With DFT (r2SCAN), we obtain for SrCaTi2O6 [Pmc21] a bulk elastic modulus of 157 GPa.
Calculations on eta-carbide Nb₃Cr₃C with DFT (r2SCAN) yield a bulk elastic modulus of 250 GPa.
With DFT (r2SCAN), we obtain for ZrRuAs [#189] a bulk elastic modulus of 201 GPa.
With DFT (r2SCAN), we obtain for Tm₃Pd₈Sb₄ [#225] a bulk elastic modulus of 130 GPa.
Calculations on Y₃Co₈Sn₄ [#186] with DFT (r2SCAN) yield a bulk elastic modulus of 111 GPa.
Calculations on YCuSe₂ [#14] with DFT (r2SCAN) yield a bulk elastic modulus of 72 GPa.
With DFT (r2SCAN), we obtain for Gd₂Tl₃Sn₃ [#47] a bulk elastic modulus of 56 GPa.
Calculations on RbC₄O₄N₃H₂ [#2] with DFT (r2SCAN) yield a bulk elastic modulus of 18 GPa.
In the lab, Ta0.25W0.75B (alloy, Cmcm) shows a bulk modulus of 340 GPa (radial X-ray diffraction in a diamond-anvil cell). Calculations on TaW₃B₄ [#25] with DFT (r2SCAN) yield a bulk elastic modulus of 344 GPa.
Calculations on CsSb₂Se₄ [#2] with r2SCAN+rVV10 yield a bulk elastic modulus of 22 GPa.
With DFT (PBEsol), we obtain for Ta₅Ga₃ [#140] a bulk elastic modulus of 198 GPa.
Calculations on Cu₂CdSiSe₃S [#31] with r2SCAN+rVV10 yield a bulk elastic modulus of 73 GPa.
Calculations on ordered In₀.₅Ga₀.₅Bi [#122] with r2SCAN+rVV10 yield a bulk elastic modulus of 41 GPa.
Calculations on KLaTiO4 [P4/nmm] with DFT (r2SCAN) yield a bulk elastic modulus of 103 GPa.
Calculations on Co₇Ga₃ [#12] with DFT (r2SCAN) yield a bulk elastic modulus of 184 GPa.
Calculations on AgAu₅Ge [#123] with DFT (r2SCAN) yield a bulk elastic modulus of 123 GPa.
With r2SCAN+rVV10, we obtain for HoCoGa₃Ge [#107] a bulk elastic modulus of 104 GPa.
With DFT (r2SCAN), we obtain for ordered ZnTe₀.₂Se₀.₈ [#119] a bulk elastic modulus of 62 GPa.
Calculations on NaAc₃Pt₈ [#160] with DFT (r2SCAN) yield a bulk elastic modulus of 137 GPa.
Calculations on NiZrO₃ [#148] with r2SCAN+U yield a bulk elastic modulus of 175 GPa.
With DFT (r2SCAN), we obtain for FeZr24W7N48 [Cm] a bulk elastic modulus of 188 GPa.
With r2SCAN+rVV10, we obtain for BaZn(BO₃)F [#174] a bulk elastic modulus of 97 GPa.
Calculations on Ba₂MoO₄ [#139] with r2SCAN+rVV10 yield a bulk elastic modulus of 131 GPa.
With r2SCAN+U+rVV10, we obtain for scheelite-type NaGdW₂O₈ [#82] a bulk elastic modulus of 88 GPa.
With DFT (r2SCAN), we obtain for Ca₃Pd₂ [#148] a bulk elastic modulus of 41 GPa.
Calculations on MgHf₃N₄ [#221] with DFT (r2SCAN) yield a bulk elastic modulus of 260 GPa.
With DFT (r2SCAN), we obtain for ZrAuZn₄ [#119] a bulk elastic modulus of 113 GPa.
Calculations on ZrNi₄P₂ [#136] with DFT (r2SCAN) yield a bulk elastic modulus of 212 GPa.
Calculations on OsSbTe [#14] with r2SCAN+rVV10 yield a bulk elastic modulus of 132 GPa.
With DFT (r2SCAN), we obtain for AgGa₅Se₄S₄ [#81] a bulk elastic modulus of 44 GPa.
Calculations on TaPd₁₂In₃ [#123] with DFT (r2SCAN) yield a bulk elastic modulus of 171 GPa.
With r2SCAN+rVV10, we obtain for Rb₂Hg₃Te₄ [#60] a bulk elastic modulus of 20 GPa.